| Compound | Symmetry | Method | Result | expt. |
|---|---|---|---|---|
| PdCuP | P-62m | r²SCAN+rVV10 | mass density 8.31 g/cc; cohesion energy 4.23 eV atom⁻¹; total DOS at the Fermi energy 0.329 per eV per atom | - |
| orthorhombic NiPtS2 | Pmmm, #47 | r²SCAN+rVV10 | magnetization M 0.00 μB per atom | - |
| rhombohedral Ti4V3N8 | R-3m, #166 | r²SCAN | largest atomic magnetic moment 1.11 μB; saturation magnetic polarisation J_s 0.00 T; magnitude of the spin polarization at the Fermi level 0.00 %; energy of the lowest non-ferromagnetic order relative to the ferromagnetic state -70 meV per magnetic atom | - |
| triclinic ZnPdGa2Te5 | P1, #1 | r²SCAN+rVV10 | magnetization M 0.00 μB per atom | - |
| monoclinic MnRh3Sb4 | C2/m, #12 | r²SCAN+rVV10 | energy of the lowest non-ferromagnetic order relative to the ferromagnetic state -42 meV per magnetic atom | - |
| hexagonal BaVO3 | P63/mmc, #194 | r²SCAN | G 73 GPa; E-modulus 186 GPa | - |
| rhombohedral CsRuO3(ClO3) | R-3m, #166 | r²SCAN | formation energy per atom -0.74 eV atom⁻¹ | - |
| triclinic TiMoO4F2 | P1, #1 | r²SCAN+rVV10 | G 43 GPa; E-modulus 93 GPa | - |
| tetragonal GeS4 | P-4, #81 | r²SCAN+rVV10 | formation energy per atom -0.11 eV atom⁻¹ | - |
| Ba(VO)2(PO4)2·4H2O | P-1 | r²SCAN+U | average volume per atom 9.7 A^3/atom | - |
| LiCoPO4 | Cc | HSE | largest atomic magnetic moment 2.55 μB; saturation magnetic polarisation J_s 0.00 T; energy of the lowest non-ferromagnetic order relative to the ferromagnetic state -1 meV per magnetic atom | LiCoPO4 (olivine, Pnma): ordered moment 3.35 μB (for Co); LiCoPO4 (olivine, orthorhombic, Pnma): saturation moment per atom 0.5143 μB (along b, pulsed-field magnetization) |
| triclinic B3NO6 | P1, #1 | r²SCAN | G 9 GPa; E-modulus 22 GPa | - |
| orthorhombic InAlAs2 | Pna21, #33 | r²SCAN | magnetization M 0.00 μB per atom | - |
| monoclinic WP2Se7 | P21, #4 | r²SCAN+rVV10 | average volume per atom 27.7 A^3/atom | - |
| orthorhombic LiFeSe2 | Pna21, #33 | r²SCAN+rVV10 | formation energy per atom -0.76 eV atom⁻¹ | - |
| orthorhombic SrInAlO4 | Pnma, #62 | r²SCAN | mass density 5.25 g/cc; formation energy with respect to competing phases 73 meV per atom; cohesion energy 5.45 eV atom⁻¹ | - |